Crystal, Space group, System, Method, Remark, Result, measured
BiMn(BO3)2, P-1, at 600 K, r2SCAN+U, -, lattice thermal conductivity κL of an individual 100 nm crystallite along the a axis 2.6 W/m-K; intragranular κ_lat along the b axis (grain size 100 nm) 2.4 W/m-K; κL along c in a single 100 nm grain 2.1 W/m-K, -
CaAlO(BO3), "Ccc2, no. 37", conduction electrons, r2SCAN + spin-orbit coupling, -, max. power factor/τ (T = 300 K) 3.0 ×10¹⁰ W/(m K² s); max. power factor/τ (T = 600 K) 8.4 ×10¹⁰ W/(m K² s); max. power factor/τ (T = 900 K) 15 ×10¹⁰ W/(m K² s), -
ScNbO4 (scandium orthoniobate), "Pnc2, no. 30", holes, HSE06 + spin-orbit coupling, "The holes are so heavy that they may hop rather than move in bands, which the calculation assumes", Seebeck coefficient α for a doping density of 1e+18/cm³ at 900 K 879 μV K⁻¹; Seebeck coefficient α for a doping density of 1e+19/cm³ at 900 K 680 μV K⁻¹; Seebeck coefficient α for a doping density of 1e+20/cm³ at 900 K 482 μV K⁻¹; Seebeck coefficient α for a doping density of 1e+21/cm³ at 900 K 284 μV K⁻¹, -
RbEuSiS4, P212121, at 300 K, r2SCAN+rVV10, -, "lattice thermal conductivity κL in the a direction 0.90 W/m-K; b-axis lattice thermal conductivity 1.1 W/m-K; κL,c 0.45 W/m-K", -
Rb2NiF6 (rubidium hexafluoronickelate(IV)), "Fm-3m, no. 225", -, r2SCAN+U, -, max. polar LO freq. 675 cm-1, -
cubic barium ruthenium trioxide, -, for T = 600 K, r2SCAN, "metallic, and in good metals electrons carry most of the heat; the lattice part leaves out scattering by electrons, so may be too high", lattice thermal conductivity 3.5 W/m-K; lattice thermal conductivity κ_pure of isotopically pure material 3.6 W/m-K; phonon thermal conductivity for a grain size of 100 nm 3.0 W/m-K; lattice thermal diffusivity (D_lat) 1.2 mm²/s; ρc_v 3.05 MJ/(m³ K); heat-capacity-weighted anharmonic linewidth-to-frequency ratio in percent 6.8, -
SnP2S6, "R3, no. 146", -, r2SCAN and r2SCAN+rVV10, -, optical dielectric constant 6.22; lattice contribution to the static dielectric constant 3.76; optical refractive index 2.49; optical birefringence 0.478; below-bandgap Fresnel reflectance 0.183; electronic contribution to the polarizability 30.9 Å³ per formula unit, "electronic permittivity = 4.551 (single crystal, along c, constant term A)"
Lu3Y5O12, "P1, no. 1", -, r2SCAN, signs depend on the cell's orientation, piezoelectric modulus e21 0.02 C m⁻²; piezoelectric modulus e22 0.05 C m⁻²; piezoelectric modulus e23 0.00 C m⁻²; piezoelectric modulus e24 -0.01 C m⁻²; piezoelectric modulus e25 -0.01 C m⁻²; piezoelectric modulus e26 -0.02 C m⁻², -
Sn3WO6, "C2/c, no. 15", -, r2SCAN+rVV10, -, Sn root mean square displacement (1D RMSD) at 0 K 0.041 Å; W root mean square displacement (1D RMSD) at 0 K 0.030 Å; O root mean square displacement (1D RMSD) at 0 K 0.061 Å, -
Ba2AgF8, "Immm, no. 71", -, r2SCAN, without LO-TO splitting, highest Γ-point phonon frequency 580 cm-1, -
La2H4S, R-3m, at 300 K, r2SCAN, -, "lattice thermal conductivity κL in the a direction 18 W/m-K; b-axis lattice thermal conductivity 18 W/m-K; κL,c 11 W/m-K", -
La3AlO6, Cmc21, electrons, r2SCAN + spin-orbit coupling, -, Seebeck coefficient α for a doping density of 1e+18/cm³ at 900 K -774 μV K⁻¹; Seebeck coefficient α for a doping density of 1e+19/cm³ at 900 K -575 μV K⁻¹; Seebeck coefficient α for a doping density of 1e+20/cm³ at 900 K -378 μV K⁻¹; Seebeck coefficient α for a doping density of 1e+21/cm³ at 900 K -184 μV K⁻¹, -
NaAsS2, "P2_1/c, no. 14", -, r2SCAN + spin-orbit coupling, -, "Seebeck coefficient α (undoped, direction of maximum σ, T = 900 K) -817 μV K⁻¹; zero-doping Seebeck coefficient at 900 K in the second most conductive principal direction -609 μV K⁻¹; Seebeck coeff. (intrinsic, 3rd most conductive direction, 900 K) -20 μV K⁻¹", -
GaAl(BO3)2, "R-3, no. 148", -, r2SCAN, -, max. polar LO freq. 1437 cm-1, -
CsCrP2S7, "C2, no. 5", -, r2SCAN, -, Cs-projected mean phonon frequency 45 cm-1; Cr-projected mean phonon frequency 226 cm-1; P-projected mean phonon frequency 402 cm-1; S-projected mean phonon frequency 246 cm-1, -
Sc4C2SbSe, "P-6m2, no. 187", -, PBEsol + spin-orbit coupling, -, plasma frequency ωp 3.2 eV; root-mean-square Fermi velocity 0.54 ×10⁶ m/s; N(EF) for both spins 0.23 per eV per atom; λ 0.35; electron–phonon transport coupling constant λtr 0.77; phonon energy at which the cumulative transport electron-phonon coupling reaches half its total 6.1 meV, -
Nb2FePtSn2, "I-42d, no. 122", -, r2SCAN, -, optical dielectric constant 22.5; lattice contribution to the static dielectric constant 15.3; optical refractive index 4.74; optical birefringence 0.038; below-bandgap Fresnel reflectance 0.425; electronic contribution to the polarizability 23.8 Å³ per formula unit, -
Si2ON2, Cmc21, holes, r2SCAN + spin-orbit coupling, -, Seebeck coefficient α for a doping density of 1e+18/cm³ at 300 K 639 μV K⁻¹; Seebeck coefficient α for a doping density of 1e+19/cm³ at 300 K 442 μV K⁻¹; Seebeck coefficient α for a doping density of 1e+20/cm³ at 300 K 251 μV K⁻¹; Seebeck coefficient α for a doping density of 1e+21/cm³ at 300 K 98 μV K⁻¹, -
MnP2O6, C2/c, at 300 K, r2SCAN+U, -, 50% quantile of the κL-weighted phonon frequency distribution for a 100 nm grain size 115 cm-1; 90% quantile of the κL-weighted phonon frequency distribution for a 100 nm grain size 514 cm-1, -
ZnMnGa4S8, "C2, no. 5", -, r2SCAN and HSE06, -, elastic tensor component C11 87.4 GPa; elastic tensor component C12 38.8 GPa; elastic tensor component C13 13.4 GPa; elastic tensor component C22 74.9 GPa; elastic tensor component C23 38.9 GPa; elastic tensor component C33 87.5 GPa, -
W5Ge3, "I4/mcm, no. 140", -, r2SCAN, -, formation energy 0.23 eV per atom, -
ZrNbO4F, "P222_1, no. 17", -, r2SCAN, -, isochoric specific heat capacity (298 K) 0.503 J g⁻¹ K⁻¹, -
beta-PbO, Pbcm, "Pb 4f core level, reference: lead, in space group 225", r2SCAN, -, EB referred to the valence-band maximum (VBM) 136.21 eV; shift in binding energy -0.69 eV; core-level shift in the initial-state approximation -2.03 eV; relaxation contribution to the binding energy shift 1.34 eV, -
Ag3Bi3MnSe8, R-3m, -, r2SCAN+rVV10, -, Ag c-axis RMS displacement at 298 K 0.124 Å; rms vibrational amplitude of silver in a direction perpendicular to c at 298 K 0.139 Å; Bi c-axis RMS displacement at 298 K 0.128 Å; rms vibrational amplitude of bismuth in a direction perpendicular to c at 298 K 0.105 Å; Mn c-axis RMS displacement at 298 K 0.113 Å; rms vibrational amplitude of manganese in a direction perpendicular to c at 298 K 0.106 Å, -